GGA-PBE predicts that In2AlGaO6 (#6) has a transverse speed of sound in a polycrystal of 3.589 km/s and an elastic Debye temperature of 527.7 K.

r²SCAN gives TiSiO4(010) surface (#65) (t_film = 15.7 Å) a mean distance to the nearest neighbour of 1.815 Å, a distance between the film's outermost nuclei of 14.99 Å and a shortest distance between two atoms of 1.698 Å.

PBE+D3(BJ) predicts that a two-dimensional (2D) nanosheet of TiSnSe4 (#10) (2-layer-thick film) has a mean distance to the nearest neighbour of 2.590 Å, a height between the outermost atoms of 9.196 Å and a mean spacing of the layers of 6.008 Å.

DFT-LDA predicts that a (110)-oriented film of GaN (ca. 8 Å thick, outermost gallium exchanged for boron) has an electron affinity of 4.9 eV.

GGA-PBEsol predicts that TiNiSi2 (Pmn21) has a lattice constant a of 3.790 Å, a lattice constant b of 5.438 Å, a lattice constant c of 4.945 Å, a density of 5.302 g/cm³, a mean distance to the nearest neighbour of 2.402 Å and a shortest distance between two atoms of 2.348 Å.

GGA-PBEsol gives YInN2 (#156) a mean electron effective mass of 0.13 m_e.

r2SCAN+rVV10 gives GaAlAs2 (Pmn21) a computed widest gap near the Fermi level of 1.706 eV and a computed gap between filled and empty levels of 1.706 eV.

revPBE gives a neutral vacant La site (Va(La)) in LaB4C2 (#38) (calculated in a cell of 28 atoms) a density of states within about 0.4 eV of the Fermi level of 0.064 states/eV per atom.

GGA-PBEsol gives the (100) surface of CrB-type CaSi (Cmcm) (9.0 Å film) a work function of 3.5 eV.

HSE predicts that the (010) surface of H-LaBO3 (P21/m) (7.7 Å film) has an ionization energy of 7.3 eV.

DFT-LDA predicts that Co6NiPtSi8 (#146) (remark: doubtful: it includes the strain energy of another functional's geometry) has a formation energy of -0.6 eV/atom.

DFT-LDA gives CsTlIBr2 (#123) a formation energy of -1.4 eV/atom.

DFT-LDA predicts that Cl replacing Se (Cl(Se)) (next to 1 Mg and 3 Zn) in MgZn2SeTe2 (#8) (x_Cl = 16.7%) has a computed widest gap near the Fermi level of 0.844 eV and a computed gap between filled and empty levels of 0.000 eV.

vdW-DF-cx gives K2NiF4-type Ba2SnO4(001) surface (t_film = 19.9 Å) an electron affinity of 1.2 eV.

PBE+D3(BJ) gives ordered Hf0.4Zr0.6S2 (#12) a volume of 22 Å³/atom.

DFT-LDA gives NiAu3 (C2/m) a computed band gap of 0.0 eV.

MACE-MPA-0 (machine-learned potential) gives ZrFe6Si5Ge (P-6m2) (remark: not the ground state) a bulk modulus of 164 GPa.

r²SCAN gives ordered Hf0.4Ti0.6N (#139) a lattice constant a of 3.095 Å and a lattice constant c of 21.84 Å.

SevenNet-l3i5+D3(BJ) (machine-learned potential) gives WS2 (#194) a volume of 18 Å³/atom. As measured, it has a volume of 17.68 Å³/atom (diffraction).

PBE+D3(BJ) predicts that the (11-20) surface of SnSiGe2 (R3m) (4.1 Å film, hydrogen-capped) has an electron affinity of 2.9 eV.

GGA-PBE gives the (001) surface of clinopyroxene MgGeO3 (C2/c) (7.7 Å film) an electron affinity of 4.8 eV.

revPBE+D3(BJ) predicts that ordered InP0.5Sb0.5(11-20) surface (#156) (t_film = 6.7 Å) has a computed band gap of 0.8 eV.

GGA-PBEsol gives fluorite-type PtAl2 (#225) a lattice constant a of 5.904 Å, a density of 8.038 g/cm³, a mean distance to the nearest neighbour of 2.557 Å and a shortest distance between two atoms of 2.557 Å. As measured, it has a = 5.92 Å (cF12) and a density of 7.963 g/cm³ (X-ray).

HSE predicts that Li2In2SeS3 (#5) has a computed widest gap near the Fermi level of 3.062 eV and a computed gap between filled and empty levels of 3.062 eV.